- ordered Mg0.25Zn0.75S (space group P-43m, No. 215): G0W0 with spin-orbit coupling theoretical bandgap 4.00 eV; vs expt.: Mg0.25Zn0.75S (alloy, P63mc): band gap = 3.95 eV (film, 300 K, optical transmission)